Calculations on LiAuTa₂O₆ [R3] (on the lattice of LiAgTa2O6) with PBE yield a me* of 0.77 m_e.

Calculations on CsSrBr₃ [Pnma] with HSE06@PBE yield a theoretical minimum direct band gap of 5.643 eV.

With PBEsol, we obtain for Sc₃YIn₂Al₃N₉ [P31m] an a of 5.421 Å, a c-axis lattice parameter of 7.693 Å, a density of 5.601 g/cm3 and a mean nearest-neighbour distance of 2.152 Å.

Calculations on La₂CrO₆ [I-42m] with PET-OMat-S (machine-learned potential) yield a cell volume per atom of 16.0 A^3/atom. In experiments on La2CrO6 (C2/c), the volume is 14.26 Å³/atom (diffraction).

Calculations on AgCu₃O₂ [R-3m] with AM05 yield a reciprocal of the direction-averaged inverse hole effective mass of 0.526 m_e, a GH of 8.32 GPa, a Young's modulus (Voigt–Reuss–Hill average) of 24.23 GPa, an elastic constant C11 of 110.9 GPa and an elastic constant C12 of 72.34 GPa.

Calculations on Ca₃VO₄ [Pm-3m] with r²SCAN yield a cell volume per atom of 12.7 A^3/atom.

With SevenNet-l3i5 (machine-learned potential), we obtain for CsPbCl₃ [R3m] a cell volume per atom of 37.8 A^3/atom. As measured, CsPbCl3 (Pm-3m) has a volume of 35.22 Å³/atom (diffraction).

With LDA, we obtain for GaScAl₂O₆ [R3] (-2.25% biaxial strain in the (0001) plane) a me* of 0.47 m_e.